ferroelectric LiTaO3 by HSE06@PBE -> calculated band-gap energy 5.58 eV [measured: band gap 4.53 eV (powder, diffuse reflectance)]
layered α-LiAlO2 by mBJ -> electron effective mass 0.58 m_0
NiSi2 in No. 225 by DFT-PBE -> theoretical density 4.730 g cm⁻³, nearest-neighbor distance averaged over all atoms 2.357 Å, a-axis lattice constant 5.443 Å, average distance from the Ni site to its 8 nearest neighbors 2.357 Å [measured: density 4.83 g/cm³ (cubic, 298 K), a = 5.39 Å (fluorite)]
B2 NiMn in Pm-3m by DFT-PBE -> total magnetic moment per atom 2.26 μB/atom
portlandite (CaH2O2), +0.75% biaxial strain in the (0001) plane by PBE+D3(BJ) -> electron effective mass 0.48 m_0
TaV2CN2 in No. 38, -0.8% biaxial strain in the (001) plane by DFT-r2SCAN -> a-axis lattice constant 2.706 Å, b lattice parameter 8.481 Å, c 4.940 Å, theoretical density 9.457 g cm⁻³, nearest-neighbor distance averaged over all atoms 2.110 Å, minimum first-shell distance around Ta 2.158 Å
ZrSi3O8 in No. 156 by DFT-r2SCAN (remark: doubtful: it includes the strain energy of another functional's geometry) -> formation enthalpy -3.08 eV per atom
Co2NiSi6 in P-3m1 by PET-OMat-S (machine-learned potential) -> V/N 12.9 Å^3/atom